crystal  space group  system  method  remark  result  experimental value
Cr2PtPdNi2  #123  -  PET-OMat-S (machine-learned potential)  not the ground state  bulk modulus B 192 GPa  -
CaFeSb2  #129  at 3 GPa  MS-B86bl  -  volume 22.9 Å³/atom  -
Mn6B2Si  #71  (100) in-plane biaxial strain of -2.4%  v2-sregTM  -  DOS within ~0.4 eV of EF 1.033 states/eV per atom  -
C6N6O3  #4  -  r2SCAN+rVV10  doubtful  hole eff. mass (directional harmonic avg.) 4.967 m_0  -
CO2  #136  -  r2SCAN+D3(BJ)  without LO-TO splitting  top zone-centre optical mode 2371 cm⁻¹  CO2 (alpha-CO2 (cubic), Pa-3): highest zone-centre phonon 2344 cm⁻¹ (film, 65 K, infrared transmission spectroscopy)
C4H10N2S4  #14  shear strain of +3% between the [010] and [001] directions  PET-OMat-S+D3(BJ) (machine-learned potential)  -  E_strain 0.714 meV/atom; shear stress 0.614 GPa  -
C8H6F3NO  #2  -  r2SCAN+D3(BJ)  without LO-TO splitting  top zone-centre optical mode 3477 cm⁻¹  -
Ga3AlNBi3  Pmm2  -  WC  -  DOS within ~0.2 eV of EF 0.458 states/eV per atom  -
Sn7S3SeTe3  #160  -  DFT (LDA)  doubtful: it includes the strain energy of another functional's geometry  heat of formation -0.45 eV/atom  -
CoNiIn12  #139  (110) in-plane biaxial strain of +1.5%, no out-of-plane cell relaxation  DFT-r2SCAN  -  DOS within ~0.4 eV of EF 0.549 states/eV per atom; mean in-plane normal stress in the tension-positive convention 1.747 GPa  -
Co2Sb3  #167  -  PBEsol+DMFT  -  calculated E_gap 0.00 eV  -
ordered K0.5Na0.5SrCl3  #146  (10-10) in-plane biaxial strain of -2.4%  AM05  -  calculated E_gap 5.36 eV  -
TaF4  #139  -  rVV10  -  DOS within ~0.2 eV of EF 0.594 states/eV per atom; Hill shear modulus 36.45 GPa; isotropic Young's modulus in the Voigt–Reuss–Hill (VRH) scheme 89.28 GPa; c11 305.9 GPa; c12 8.62 GPa; c13 -2.46 GPa  -
Sr4Al5Cd  #38  -  DFT-r2SCAN  -  volume 30.1 Å³/atom  -
CdMg5S6  #156  -  DFT (LDA)  -  volume 22.2 Å³/atom  -
SrAuBi  #109  -  DFT-PBEsol  -  volume 30.1 Å³/atom  SrAuBi (P63/mmc): volume 28.80 Å³/atom (diffraction)
CaCu2SiSe3Te  #38  Cm configuration, 41% heteroatomic pairs  PET-MAD-S 1.6 (machine-learned potential)  -  volume 24.3 Å³/atom  -
InGa3N3Sb  #8  (001) in-plane biaxial strain of -2.4%  DFT-PBEsol  doubtful  E_strain 5.877 meV/atom  -
rhombohedral Sb  -  shear strain of +1.5% between the [11-20] and [0001] directions  HSE06+D3(BJ)  -  calculated E_gap 0.00 eV  unstrained Sb (amorphous): band gap 0.1 eV
Mn6N  P-31m  -  RPA@PBEsol  doubtful: it includes the strain energy of another functional's geometry  heat of formation -0.07 eV/atom  -
V2TiSi2C5  #156  -  DFT-PBEsol  -  calculated E_gap 0.00 eV  -
Mg3Be3Se5Te  #156  -  DFT-r2SCAN  -  volume 22.6 Å³/atom  -
Ga6P2AsSb3  #156  -  SevenNet-0 (machine-learned potential)  -  heat of formation -0.22 eV/atom  -
BiMnO3  C2/c  no spin  DFT-PBEsol  -  volume 10.9 Å³/atom  -
TeAsI  #156  -  SCAN  doubtful: it includes the strain energy of another functional's geometry  heat of formation -0.20 eV/atom  -
EuAg  #62  -  DFT-PBEsol  -  bulk modulus B 41 GPa  -
Si2C3  #44  -  optB88-vdW  -  DOS within ~0.2 eV of EF 0.131 states/eV per atom  -
ScAgCu4  #216  -  DFT-PBEsol  -  volume 13.6 Å³/atom  -
TiRhCoGa  #216  -  PBEsol+DMFT  -  largest screened d-shell local moment in the paramagnetic phase 0.534 μB; instantaneous d-shell moment (maximum over sites) 1.548 μB; quasiparticle mass enhancement 1.711  -
Fe5Al3  #229  (001) in-plane biaxial strain of +1%  DFT (LDA)  -  magnetic moment per atom 0.52 μ_B/atom  -
Li2MgSiS2Te2  C2  -  DFT-HSE06  -  calculated E_gap 3.10 eV  -
ZrTaS2Te2  P3m1  -  r2SCAN+D3(BJ)  -  a-axis length 3.663 Å; lattice parameter c 12.77 Å; calculated density 6.621 g/cm^3; average nearest-neighbor distance 2.627 Å; smallest first-neighbour distance of sulfur 2.499 Å; maximum distance from S to its first-shell neighbors 2.532 Å  -